Simulation summary

r2SCAN predicts that tetragonal Ti4NbC4 [I4/m] has a density ρ of 5.34 g/cm³, an energy above the lowest-energy combination of other phases of 41 meV/atom, an atomization energy per atom of 7.06 eV/atom and a D(E_F) of 0.42 per eV per atom.
r2SCAN gives tetragonal PbTe2 [I4/mcm] an E_f of -0.28 eV/atom.
PBE0 gives trigonal BaBi2O6 [P-31m] a cell volume per atom of 17.3 Å^3/atom.
r2SCAN gives a (210) slab of orthorhombic SrCaTi2O6 [Pmc2_1] a surface energy σ of 1.23 J/m2.
r2SCAN predicts that rhombohedral Y2TiNi3 [R-3m] has a shear modulus G of 43 GPa and a Young's modulus E of 115 GPa.
the bands' velocities (r2SCAN, with PBEsol's spin-orbit correction) gives monoclinic Y2Hf2N3 [C2/m] a r²SCAN intraband plasma frequency with spin-orbit coupling correction, if any of 2.56 eV.
Boltzmann equation in the hybrid HSE06, with Sr's mass set to 40.1 predicts that rhombohedral Sr2Zr7O16 [R-3] (temperature: 300, grain: 20, mass of: Sr, mass: 40.1) has a relative coherence contribution to the lattice thermal conductivity at room temperature (BTE, HSE06, mass of one element modified) of 12.89 %, a Γ_4ph/Γ_total of heat-carrying modes (300 K, BTE, HSE06, modified mass for one element) of 3.8 %, a MFP above which phonons carry half of the heat at room temperature (HSE06 Boltzmann transport, mass of one element altered) of 34.4 nm, an a-axis lattice thermal conductivity at room temperature (BTE, HSE06, atomic mass of one element modified) of 5.66 W/m-K, a κ_ph,b (300 K, HSE06 BTE, modified mass for one atomic species) of 5.66 W/m-K and a c-axis lattice thermal conductivity κ_l at room temperature from Boltzmann transport with the HSE06 hybrid functional and a modified mass for one element of 6.32 W/m-K.
HSE06 predicts that orthorhombic AgBF4 [Pnma] has a calculated E_gap of 5.35 eV.
r2SCAN predicts that triclinic Hf3ZrO8 [P1] (remark: without LO-TO splitting) has a highest-frequency Γ mode without LO–TO splitting of 765 1/cm.
r2SCAN gives Cr3Si [Pm-3n] an incompressibility of 147 GPa.
a photodiode's simulation (drift-diffusion from r2SCAN and HSE06, with an input set by hand) gives perovskite SrBiO3 (wavelength: 580, thickness: 500, diameter: 5, bias: 0, gap: HSE06, bands: semilocal, electron mobility: 30, hole mobility: 30) (remark: with an input set by hand) a photodiode 3 dB bandwidth of 4.03 GHz, a QE at 580 nm of 100 %, an efficiency-bandwidth product of 4.03 GHz and a saturation current density J_sat of 617.8 A/cm².
an independent-particle absorption spectrum (r2SCAN, shifted to G0W0's gap) gives Zn2Sn2SbP3 [C2] a calculated blueshift of the optical absorption onset from the electronic band gap of 0.14 eV, an optical birefringence at 589 nm of 0.547 and a refractive index n (λ = 589 nm) of 4.30.
PBEsol+DMFT at 600 K with a fixed double counting predicts that MnFe3O5 [Cmcm] (double counting: fixed, bands: pbesol, kelvin: 600) has a proportion of states on the magnetic ions at the poorer edge of the DMFT band gap, defined as 0 if the gap is absent or set by a broad band of 0.00 %.
HSE06 gives delafossite CuGaO2 [R-3m] a calculated direct band gap of 3.82 eV and a calculated electronic band gap E_g with SOC included of 2.45 eV. Experiment gives CuGaO2 (R-3m) a band gap of 2.55 eV (powder, optical absorption). Experiment gives CuGaO2 (Pna21) a band gap of 1.47 eV (powder, diffuse reflectance absorption edge).
r2SCAN predicts that wurtzite InP [P63mc] has a net magnetization of 0.00 μB per atom.
r2SCAN+U predicts that BaHo2NiO5 [Immm] has a shear modulus G of 79 GPa and a Young's modulus E of 202 GPa.
r2SCAN+rVV10 gives monoclinic CaHf(AsO4)2 [C2/m] a shear modulus G of 42 GPa and a Young's modulus E of 104 GPa.
r2SCAN predicts that tetragonal CoGa3 [P4_2/mnm] has a spectral width of the hyperbolic region of 0.00 eV, a chroma C* of 3, a CIE 1976 lightness (L*) of 74.9, a CIELAB a* of 0.00, a CIELAB b* of -3 and a minimum ħω_p over polarizations of 2.46 eV.
r2SCAN gives hexagonal Tb2RhAl3 [P6_3/mmc] a cell volume per atom of 19.2 Å^3/atom.
Boltzmann equation in r2SCAN predicts that tetragonal Zn3BeS4 [I-42m] (temperature: 300) has an average lattice thermal conductivity at room temperature from the Boltzmann transport equation with r2SCAN of 18.77 W/m-K, a κ_lat along the lowest-conductivity axis (T = 300 K, r²SCAN) of 18.4 W/m-K, a ratio of largest to smallest principal lattice thermal conductivity at room temperature from the phonon Boltzmann equation at the r²SCAN level of 1.06, a mean ratio of phonon line width to phonon frequency at room temperature (DFT-BTE, r2SCAN) of 0.74 % and a proportion of κ_L due to wave-like phonon tunnelling at room temperature (Boltzmann equation, r2SCAN) of 0.55 %.
Boltzmann equation in the hybrid HSE06 gives NiWO4 [P2/c] (remark: without scattering by spins) a lattice thermal conductivity anisotropy κ_max/κ_min at room temperature (HSE06) of 1.85, a smallest eigenvalue of the HSE06 κ_l tensor at room temperature of 5.68 W/m-K and an average lattice thermal conductivity at room temperature from the Boltzmann transport equation (HSE06) of 7.77 W/m-K.
PBEsol predicts that hexagonal V2AlB6 [P6/mmm] has a cell volume per atom of 7.8 Å^3/atom.
phonons alone in r2SCAN, at 300 K gives ScPd2In4 [P4/mmm] an electron mean free path λ at room temperature (r2SCAN, with any SOC correction) of 8.0 nm and a phonon-limited electrical resistivity at room temperature (r2SCAN, including any spin-orbit correction) of 23.58 micro-ohm cm.
r2SCAN gives orthorhombic YZr2Sn [Cmcm] a net magnetization of 0.00 μB per atom.